DFT results

- Cu$_2$MoTaTi$_2$ [P4mm]: PET-OMat-S (machine-learned potential) elastic constant C44 45.49 GPa, Poisson's ratio (Hill average) 0.338, longitudinal speed of sound in a polycrystal 4.985 km/s, transverse speed of sound in a polycrystal 2.465 km/s, elastic Debye temperature 332.7 K
- Ga$_2$NbTi$_2$ [P4/mbm]: PET-OMat-S (machine-learned potential) elastic constant C44 84.71 GPa, Poisson's ratio (Hill average) 0.290, longitudinal speed of sound in a polycrystal 5.725 km/s, transverse speed of sound in a polycrystal 3.113 km/s, elastic Debye temperature 404.9 K
- InHfMg$_2$ [P4/mmm]: MACE-MPA-0 (machine-learned potential) elastic constant C44 59.50 GPa, Poisson's ratio (Hill average) 0.231, longitudinal speed of sound in a polycrystal 4.395 km/s, transverse speed of sound in a polycrystal 2.601 km/s, elastic Debye temperature 308.6 K
- SnBaO$_3$ [R$\bar{3}$]: rigid-ion Morse (force field) elastic constant C44 41.66 GPa, Poisson's ratio (Hill average) 0.309, longitudinal speed of sound in a polycrystal 5.050 km/s, transverse speed of sound in a polycrystal 2.657 km/s, elastic Debye temperature 349.6 K [measured: SnBaO3 (Pm-3m): Poisson's ratio = 0.22 (ceramic, 298 K, 95% dense, derived from measured E and G), Debye temperature = 522 K (polycrystal, 95% dense, from elastic constants, ultrasonic pulse-echo sound speeds); SnBaO3 (cubic, Pm-3m): longitudinal speed of sound = 6373 m/s (ceramic, ultrasonic pulse-echo), transverse speed of sound = 3814 m/s (ceramic, about 95% dense, ultrasonic pulse-echo)]
- CoNbSi [F$\bar{4}$3m]: PBEsol elastic constant C44 113.5 GPa, Poisson's ratio (Hill average) 0.270, longitudinal speed of sound in a polycrystal 7.236 km/s, transverse speed of sound in a polycrystal 4.063 km/s, elastic Debye temperature 553.2 K
- W$_4$Ta$_5$ [I4/mmm]: PET-OMat-S (machine-learned potential) elastic constant C44 64.85 GPa, Poisson's ratio (Hill average) 0.363, longitudinal speed of sound in a polycrystal 4.251 km/s, transverse speed of sound in a polycrystal 1.972 km/s, elastic Debye temperature 256.1 K
- InSc$_2$O [R$\bar{3}$m]: MACE-MPA-0 (machine-learned potential) elastic constant C44 49.50 GPa, Poisson's ratio (Hill average) 0.278, longitudinal speed of sound in a polycrystal 5.590 km/s, transverse speed of sound in a polycrystal 3.099 km/s, elastic Debye temperature 399.1 K
- CuYSi [P6$_3$/mmc]: PET-OMat-S (machine-learned potential) elastic constant C44 64.32 GPa, Poisson's ratio (Hill average) 0.241, longitudinal speed of sound in a polycrystal 5.676 km/s, transverse speed of sound in a polycrystal 3.314 km/s, elastic Debye temperature 413.6 K
- AuZnBa$_6$ [I4/mmm]: PET-MAD-S 1.6 (machine-learned potential) elastic constant C44 7.95 GPa, Poisson's ratio (Hill average) 0.283, longitudinal speed of sound in a polycrystal 2.212 km/s, transverse speed of sound in a polycrystal 1.217 km/s, elastic Debye temperature 112.1 K
- TiMnRhGe [F-43m]: r²SCAN elastic constant C44 117.3 GPa, Poisson's ratio (Hill average) 0.277, longitudinal speed of sound in a polycrystal 6.551 km/s, transverse speed of sound in a polycrystal 3.640 km/s, elastic Debye temperature 511.9 K
- Ti4C2TeSe [P-6m2]: SevenNet-l3i5 (machine-learned potential) elastic constant C44 44.63 GPa, Poisson's ratio (Hill average) 0.337, longitudinal speed of sound in a polycrystal 5.858 km/s, transverse speed of sound in a polycrystal 2.903 km/s, elastic Debye temperature 397.1 K
- CdZnCaSeO$_6$ [R3]: MACE-MPA-0 (machine-learned potential) elastic constant C44 58.61 GPa, Poisson's ratio (Hill average) 0.300, longitudinal speed of sound in a polycrystal 6.057 km/s, transverse speed of sound in a polycrystal 3.236 km/s, elastic Debye temperature 469.6 K